Computed values

LiNbRhGa (F-43m) was studied in HSE, where its volume per atom equals 14.0 Å^3/atom.

Within HSE, Ag2ZnSi2 (C2/m) is found to have a volume per atom of 18.1 Å^3/atom.

Hf2CN4 (P-3m1) was studied in HSE, where its volume per atom equals 12.3 Å^3/atom.

Within PET-OMAD-S+D3(BJ) (machine-learned potential), C4H7BrINS2 (Cc) is found to have a volume per atom of 12.9 Å^3/atom. Measurements on C4H7BrINS2 (Cc) find a volume of 14.56 Å³/atom (293 K, diffraction).

cubic In2Ge2O7 (+1.5% biaxial strain parallel to (111)) was studied in GGA-PBEsol, where its volume per atom equals 10.7 Å^3/atom. In the lab, unstrained In2Ge2O7 (C2/m) shows a volume of 12.54 Å³/atom (diffraction).

Pt5PbP (P4/mmm) was studied in GAM, where its volume per atom equals 16.6 Å^3/atom.

Within GGA-PBEsol, BaMgNi5P2 (P4/mmm) is found to have a volume per atom of 15.1 Å^3/atom.

Co4RhVS8 (R3m) was studied in GGA-PBEsol, where its volume per atom equals 14.6 Å^3/atom.

Zn2HfSiO6 (R3) was studied in GGA-PBEsol, where its volume per atom equals 10.1 Å^3/atom.

ZnIn2SnN4 (Pm) was studied in r²SCAN, where its volume per atom equals 14.6 Å^3/atom.

rock-salt RbF (Fm-3m) was studied in PET-OMAD-S+D3(BJ) (machine-learned potential), where its volume per atom equals 21.2 Å^3/atom. When it is measured, the volume is 22.43 Å³/atom (diffraction).

Within r²SCAN, MnIrPt6 (I4/mmm) (+1.2% biaxial strain in the (001) plane) is found to have a volume per atom of 15.1 Å^3/atom.

Within HISS, La8Y2Sb2SeS3 (C2/m) is found to have a volume per atom of 30.7 Å^3/atom.

Pb2Zn2SeTe3 (P-4m2) was studied in GGA-PBEsol, where its volume per atom equals 33.7 Å^3/atom.

Within r²SCAN, Zr2CrAg (P4/mmm) (+1% biaxial strain parallel to (001)) is found to have a volume per atom of 18.6 Å^3/atom.

Nb2MoIr (Fm-3m) was studied in HSE, where its volume per atom equals 16.1 Å^3/atom.

Within HSE, Ti5WMn4 (P4/mmm) (at p = 12 GPa) is found to have a volume per atom of 12.8 Å^3/atom.

Within optPBE-vdW, Ge3PO4F3 (R3) is found to have a volume per atom of 16.3 Å^3/atom.

SrZn5Te6 (C2/m) was studied in GGA-PBEsol, where its volume per atom equals 26.1 Å^3/atom.

Within GGA-PBEsol, Ti2V4MoWSi4 (Cm) is found to have a volume per atom of 13.7 Å^3/atom.

Within optPBE-vdW, Au2ZnGa3 (Pn-3m) is found to have a volume per atom of 20.2 Å^3/atom.

Y6Ru4ZnCd (P4/mmm) (-2.25% uniaxial strain along [001]) was studied in GGA-PBEsol, where its volume per atom equals 20.2 Å^3/atom.

Within HSE06+D3, C22H18B2 (P21/c) (at p = 8 GPa) is found to have a volume per atom of 7.1 Å^3/atom. When C22H18B2 (P21/c) at ambient pressure is measured, the volume is 9.31 Å³/atom (108 K, diffraction).

Cd2HgBeTe4 (Cm) was studied in r²SCAN, where its volume per atom equals 31.8 Å^3/atom.

C4Se6 (P21/c) was studied in rVV10, where its volume per atom equals 22.2 Å^3/atom.

Ru4CoIr7 (C2) (uniaxial [010] strain of -3.6%) was studied in CHGNet 0.3.0 (machine-learned potential), where its volume per atom equals 13.9 Å^3/atom.

Within r²SCAN, V2MoO8 (C2/m) (at p = 4 GPa) is found to have a volume per atom of 12.2 Å^3/atom. In the lab, V2MoO8 (Cmm2) at ambient pressure shows a volume of 13.18 Å³/atom (diffraction).

BeCu2SiSe4 (Pmm2) was studied in r²SCAN, where its volume per atom equals 19.8 Å^3/atom.

TiFe4In (F-43m) was studied in r2SCAN+rVV10 (remark: doubtful), where its volume per atom equals 13.6 Å^3/atom.

Be3HgZn3S7 (R3m) was studied in GGA-PBEsol, where its volume per atom equals 17.8 Å^3/atom.

Within GGA-PBEsol, CuAl8 (I4/mmm) (+1% biaxial strain parallel to (001)) is found to have a volume per atom of 15.8 Å^3/atom.

Zr2GaB (R-3m) (-0.5% biaxial strain parallel to (11-20)) was studied in r²SCAN, where its volume per atom equals 17.6 Å^3/atom.